zinc-blende cadmium telluride in No. 216 / HSE06@PBE / theoretical band gap 1.4 eV; vs experimental value: band gap = 1.45 eV (bulk)
B2 CuPd in Pm-3m / PBE / theoretical band gap 0.0 eV; vs experimental value: band gap = 0 eV (metallic, no gap)
β-strontium cyanamide in No. 166, -0.8% isotropic strain within the (0001) plane / PBEsol / theoretical band gap 3.2 eV
rock-salt BaTe in Fm-3m / PW91 / theoretical band gap 1.6 eV
gallium in No. 64, pressure: 10 GPa / revPBE / theoretical band gap 0.0 eV; vs experimental value: Ga (Cmce) at ambient pressure: band gap = 0 eV (a metal, no gap)
wurtzite silicon carbide, +3% biaxial strain in (0001), no Poisson relaxation / HSE06@PBE / theoretical band gap 3.3 eV; vs experimental value: unstrained SiC (2H, P63mc): band gap = 3.3 eV (298 K, indirect, approximate)
CaCrSe4 in I41/amd / PBEsol / theoretical band gap 0.0 eV
LiAg in No. 221, fixed ScAg cell / PBE / theoretical band gap 0.0 eV
Y$_{4}$BiAs$_{3}$ in No. 221 / LDA / theoretical band gap 0.0 eV
HgF2 in Fm-3m / GW (G₀W₀@PBE) / theoretical band gap 2.6 eV
cubic strontium fluoride, +1.5% biaxial strain in (110), no Poisson relaxation / HSE06@PBE / theoretical band gap 8.9 eV
InBNP in No. 160 / HSE06 / theoretical band gap 0.9 eV
silicon dioxide in No. 141 / GW (G₀W₀@PBE) / theoretical band gap 9.0 eV; vs experimental value: SiO2 (quartz, P3121): band gap = 9.0 eV (approximate)
Ga$_{2}$PSb in No. 166, fixed In$_{2}$PSb cell / r2SCAN / theoretical band gap 0.0 eV
ScInN$_{2}$ in No. 160, +1.6% isotropic strain within the (0001) plane / r2SCAN / theoretical band gap 1.6 eV
K$_{2}$HBr in No. 123 / PBE / theoretical band gap 3.2 eV